DFT results

| Compound | Symmetry | System | Method | Remark | Electron effective mass m* [m_0] | expt. |
|---|---|---|---|---|---|---|
| InSc3O6 (indium scandium oxide) | Cm | - | vdW-DF2 | - | 0.56 | - |
| AgBr (silver bromide) | Cmcm | at the lattice parameters of InBr | r2SCAN | - | 0.26 | unstrained AgBr (Fm-3m): electron mass = 0.215 m_e |
| ScYO3 (scandium yttrium oxide) | R3c | - | PW91 | doubtful | 2.18 | - |
| vacancy-ordered double perovskite Cs2SnCl6 | Fm-3m | - | r2SCAN | - | 0.61 | - |
| BaNaAgSnSe4 | C2 | P = 2 GPa | r2SCAN | - | 0.27 | - |
| Cd4Zn2S3Se3 | P3m1 | under +3% shear between [11-20] and [0001] | PBEsol | - | 0.09 | - |
| ordered Hg0.25Zn0.75S0.5Se0.5 | Amm2 | under biaxial strain of -1% in the (010) plane | PBEsol | - | 0.08 | - |
| GaAl5As6 | Pmm2 | +3% biaxial strain in the (001) plane | GLLB-SC | - | 0.18 | - |
| SnBr2 (tin bromide) | Pnma | - | r2SCAN+rVV10 | - | 0.74 | - |
| SnGe2O6 | C222 | - | PBE | - | 0.38 | - |
| ordered Mg0.25Zn0.75O | Cc | under biaxial strain of -2% in the (001) plane | r2SCAN | - | 0.25 | - |
| Mg2ZrSnO6 (magnesium zirconium tin oxide) | Fm-3m | - | PBEsol | - | 0.26 | - |
| chalcopyrite CdSiP2 | - | - | PBEsol | - | 0.34 | - |
| ZrGeO4 | I-4m2 | P = 2 GPa | r2SCAN | - | 0.61 | - |
| ordered PbS0.25Se0.5Te0.25 | R3m | - | LDA | doubtful | 0.12 | - |
| 3R-WS2 | - | - | GFN1-xTB (tight binding) | doubtful | 0.88 | - |